First-principles data

SevenNet-0 (machine-learned potential) gives tetragonal ZrRu2Zn (P4/mmm, No. 123) (remark: without LO-TO splitting) a highest-frequency Γ mode without LO–TO splitting of 191 cm-1.

DFT-HSE06 predicts that orthorhombic calcium peroxide (CaO2) (Cmcm, No. 63) (remark: without LO-TO splitting) has a highest-frequency Γ mode without LO–TO splitting of 946 cm-1.

DFT-r2SCAN gives tetragonal ordered Sc0.5Al0.5N (P4/nmm, No. 129) (remark: without LO-TO splitting) a highest-frequency Γ mode without LO–TO splitting of 805 cm-1.

DFT-PBEsol predicts that tetragonal Zn2GeSiN4 (I-4, No. 82) (remark: without LO-TO splitting) has a highest-frequency Γ mode without LO–TO splitting of 823 cm-1.

rVV10 predicts that monoclinic AgGaSSe (C2/m, No. 12) (on the lattice of InGaSSe) (remark: without LO-TO splitting) has a highest-frequency Γ mode without LO–TO splitting of 270 cm-1.

HISS gives LaZnSn2 (P4/nmm) (remark: without LO-TO splitting) a highest-frequency Γ mode without LO–TO splitting of 174 cm-1.

DFT-PBEsol gives hexagonal YCu2Si (P63/mmc, No. 194) (remark: without LO-TO splitting) a highest-frequency Γ mode without LO–TO splitting of 328 cm-1.

DFT-HSE06 gives Rb3K3TeS2Se3 (R3) (-0.75% uniaxial strain along [1-100]) (remark: without LO-TO splitting) a highest-frequency Γ mode without LO–TO splitting of 373 cm-1.

DFT-r2SCAN gives orthorhombic Al3PAs2 (Pmm2, No. 25) (remark: without LO-TO splitting) a highest-frequency Γ mode without LO–TO splitting of 436 cm-1.

SevenNet-0 (machine-learned potential) predicts that rhombohedral In2Al5P3As4 (R3m, No. 160) (remark: without LO-TO splitting) has a highest-frequency Γ mode without LO–TO splitting of 402 cm-1.

DFT-PBEsol predicts that rhombohedral Ge2Si2C (R3m, No. 160) (+1.2% biaxial strain in the (0001) plane) (remark: without LO-TO splitting) has a highest-frequency Γ mode without LO–TO splitting of 760 cm-1.

PET-OMat-S (machine-learned potential) predicts that cubic Lu2CuAu (Fm-3m, No. 225) (remark: without LO-TO splitting) has a highest-frequency Γ mode without LO–TO splitting of 113 cm-1.

DFT-r2SCAN gives Au4AgSn3 (Pmm2) (remark: without LO-TO splitting) a highest-frequency Γ mode without LO–TO splitting of 169 cm-1.

DFT-r2SCAN predicts that monoclinic Ca2HfZrAs4 (P2/m, No. 10) (remark: without LO-TO splitting) has a highest-frequency Γ mode without LO–TO splitting of 238 cm-1.

DFT-HSE06 gives rhombohedral MgLa2TiO6 (R-3, No. 148) (remark: without LO-TO splitting) a highest-frequency Γ mode without LO–TO splitting of 741 cm-1. In the lab, MgLa2TiO6 (P21/c) shows a highest zone-centre phonon of 722.2 cm⁻¹ (powder, Raman).

DFT-r2SCAN gives BeAg2GeTe3Se (P1) (on the lattice of BeAg2SnTe3Se) (remark: without LO-TO splitting) a highest-frequency Γ mode without LO–TO splitting of 411 cm-1.